Computed values

DFT-HSE06 predicts that ordered W0.75Mo0.25 in No. 129 has an electronic DOS in a window of about ±0.2 eV centered on the Fermi energy of 0.367 states/eV per atom.
r2SCAN+D3(BJ) gives Ta2WVS8 in P-6m2 a spin polarisation near the Fermi level of -15.60 % and a largest atomic spin magnetic moment of 1.004 Bohr magnetons.
DFT-PBEsol gives the (10-10) surface of Mg5Cu in P-62m (18.4 Å film) a surface formation energy of 0.9 J m-2.
DFT-HSE06 predicts that the (110) ZnTa8 surface in No. 139 (13.6 Å slab) has a calculated Eg of 0.0 eV.
In the lab, Sc0.2Al0.8N (wurtzite, P63mc) shows a band gap of 5.4 eV (film, optical absorption). DD-PBE0 predicts that a Sr_Sc center in ordered Sc0.2Al0.8N in No. 119 (sublattice concentration 1/5) has a calculated largest spacing between adjacent energy levels near the Fermi level of 2.726 eV, a calculated E_LUMO − E_HOMO of 0.774 eV, a net spin magnetic moment per cell of 1 Bohr magnetons and a largest atomic spin magnetic moment of 0.145 Bohr magnetons.
rMS-RPBEl predicts that a neutral Hf_Co center in CoRh2Hf in No. 123 (32-atom simulation cell) has an electronic DOS in a window of about ±0.4 eV centered on the Fermi energy of 0.671 states/eV per atom, a spin polarisation near the Fermi level of -33.23 %, a net spin magnetic moment per cell of 14.45 Bohr magnetons and a largest atomic spin magnetic moment of 1.943 Bohr magnetons.
rVV10 predicts that Te2BiAsCl2 in Cm has a hole conductivity effective mass (directional harmonic mean) of 0.556 m_e and a mixing enthalpy with respect to P63mc TeAsCl and P63mc TeBiCl of 3.170 meV atom⁻¹.
DFT-r2SCAN predicts that a neutral Nb_Ge center in NbGeAs in No. 129 (24-atom cell, chemical potentials of the pure elements) has a formation enthalpy of 2.2 eV.
DFT-r2SCAN predicts that the (10-10) Co3FeSc2 surface in No. 194 (12.6 Å slab) has a magnetization M of 1.0 μB per atom.
optB88-vdW predicts that a Cd_Ta center in hexagonal tantalum diboride (sublattice concentration 1/24) (remark: doubtful: it includes the strain energy of another functional's geometry) has a substitutional energy of 4.3 eV.
optPBE-vdW gives Co substituting for Cu in RhNiCuZn in F-43m (1 in 8) an electronic DOS in a window of about ±0.4 eV centered on the Fermi energy of 1.135 states/eV per atom, a spin polarisation near the Fermi level of -27.79 %, a net spin magnetic moment per cell of 6.446 Bohr magnetons and a largest atomic spin magnetic moment of 2.039 Bohr magnetons.
DFT-r2SCAN predicts that InCsBr2 in No. 15 has an average nearest-neighbor distance around Cs (CN = 6) of 3.621 angstrom.